Calculated properties

Compound	Symmetry	System	measured	Method	Remark	Longitudinal sound velocity v$_{l}$ (polycrystalline) [km s⁻¹]	Speed of sound (shear waves, polycrystal) [km s⁻¹]	Debye temperature (elastic) [K]
pyrochlore Ge$_{2}$Lu$_{2}$O$_{7}$	Fd$\bar{3}$m	-	-	MACE-MPA-0 (machine-learned potential)	-	6.575	3.722	554.1
CHf	Fm$\bar{3}$m	fixed HfN cell	unstrained CHf (NaCl type, Fm-3m): Debye temperature 552 K (from elastic constants)	PET-OMat-S (machine-learned potential)	-	6.593	3.907	568.3
InN$_{4}$Zr$_{3}$	Pm$\bar{3}$m	-	-	SevenNet-l3i5 (machine-learned potential)	-	7.089	3.628	520.5
CdGa$_{4}$O$_{8}$Sn	F$\bar{4}$3m	-	-	MACE-MPA-0 (machine-learned potential)	-	5.002	1.825	266.9
NaNdO$_{6}$Zr$_{2}$	Fm$\bar{3}$m	-	-	MACE-MPA-0 (machine-learned potential)	-	7.272	3.921	536.8
half-Heusler LuNiBi	F-43m	-	-	PET-OMat-S+D3(BJ) (machine-learned potential)	-	3.850	2.295	274.3
NbVW$_{2}$	Cm	-	-	GGA-PBE	-	5.005	2.345	312.5
Cu	-	-	longitudinal speed of sound 4.7 km/s (polycrystal, 293 K), transverse speed of sound 2325 m/s (298 K, annealed), Debye temperature 315 K (fcc, mean value)	GGA-PBE	-	4.828	2.390	348.8
Ir$_{2}$P	Fm$\bar{3}$m	-	-	PET-OMat-S (machine-learned potential)	-	4.880	2.223	305.5
beta-LiPb	Pm$\bar{3}$m	-	-	MACE-MPA-0 (machine-learned potential)	-	2.528	1.369	160.2
AlN	Fm$\bar{3}$m	-	AlN (P63mc): longitudinal speed of sound 10570 m/s; AlN (hexagonal, P63mc): Debye temperature 950 K (from elastic constants, from polycrystalline elastic constants); AlN (wurtzite, P63mc): transverse speed of sound 6333 m/s	MEAM (force field)	-	11.90	7.350	1180
PdTe$_{2}$	Pa$\bar{3}$	-	PdTe2 (trigonal CdI2 type, P-3m1): Debye temperature 202 K (single crystal, calorimetric, thermal relaxation calorimetry)	PET-OMat-S (machine-learned potential)	-	3.358	1.532	176.0
antifluorite Ca$_{2}$Sn	-	-	-	PET-OMat-S (machine-learned potential)	-	4.360	2.597	258.9
CsCl-type RbI	Pm-3m	-	RbI (Fm-3m): longitudinal speed of sound 2.245 km/s (298 K); RbI (NaCl structure, Fm-3m): transverse speed of sound 1.179 km/s (polycrystal, derived from elastic constants and density, VRH average); RbI (phase not stated): Debye temperature 115 K (100 to 300 K, calorimetric, chosen to fit specific heat at 100-300 K)	PET-OMAD-S (machine-learned potential)	-	2.294	1.288	123.5
Al6PAs5	Pm	-	-	GGA-PBEsol	-	6.069	3.404	399.6
rock-salt NZr	Fm$\bar{3}$m	-	Debye temperature 515 K (B1, calorimetric, computed per mole of metal atoms, not per mole of all atoms, low-temperature specific heat)	PET-OMat-S (machine-learned potential)	-	7.554	4.234	610.5
CoMo$_{2}$	Fm$\bar{3}$m	-	-	EAM (force field)	doubtful: the cell is unstable against strain in DFT	5.088	2.149	280.6
In$_{3}$La	Pm$\bar{3}$m	-	Debye temperature 194 K (calorimetric, specific heat at 1.5-4.2 K)	CHGNet 0.3.0 (machine-learned potential)	-	2.610	0.671	75.52
Ge	-	under 1.5 GPa	Ge (Fd-3m) at ambient pressure: longitudinal speed of sound 5.18 km/s (293 K), Debye temperature 373 K (compiled low-temperature limit); Ge (cubic, Fd-3m) at ambient pressure: transverse speed of sound 3.2 km/s	GFN1-xTB (tight binding)	-	4.972	2.644	305.4
B1 PbSe	-	-	longitudinal speed of sound 3200 m/s (300 K, ultrasonic pulse-echo), transverse speed of sound 1760 m/s, or 1.76 km/s (NaCl type), Debye temperature 138 K (200 K, calorimetric)	GGA-PBEsol	-	3.362	1.907	207.1
rock-salt AsSn	Fm$\bar{3}$m	-	Debye temperature 235 K (calorimetric)	PET-MAD-S 1.6 (machine-learned potential)	-	4.170	2.317	266.7
L12 Au$_{3}$Pd	Pm$\bar{3}$m	-	-	MACE-MPA-0 (machine-learned potential)	-	3.332	1.412	183.6
Au4PbBi	F-43m	-	-	MACE-MPA-0 (machine-learned potential)	-	2.581	0.963	115.3
Zr3Tl	Pm-3n	-	-	SevenNet-0 (machine-learned potential)	-	3.584	1.278	152.0
NbNiSi	F-43m	-	-	PET-OMat-S (machine-learned potential)	-	6.291	2.976	402.3
O$_{4}$SiTi	I$\bar{4}$	-	-	rigid-ion Morse (force field)	-	8.934	4.217	520.3
GaIn$_{2}$P$_{3}$	Cc	-	-	GGA-PBE	-	4.998	2.830	320.9
CsCl-type IrGa	Pm-3m	on the lattice of IrAl	-	GGA-PBE	doubtful: differences from other cells or methods may come from unequal k-meshes, smearings or other settings	4.720	2.017	283.5
Cd$_{2}$O$_{7}$V$_{2}$	Fd$\bar{3}$m	-	-	PET-OMat-S+D3(BJ) (machine-learned potential)	-	7.092	3.916	576.2
cubic Ca3AsBr3	Pm-3m	-	-	PET-MAD-S 1.6 (machine-learned potential)	-	4.457	2.678	284.7
vacancy-ordered double perovskite Cl$_{6}$Cs$_{2}$Sn	Fm$\bar{3}$m	-	-	PET-OMat-S (machine-learned potential)	-	2.094	1.169	119.0
N$_{8}$Si$_{5}$Sn	Pm	-	-	GFN1-xTB (tight binding)	-	8.024	4.392	644.8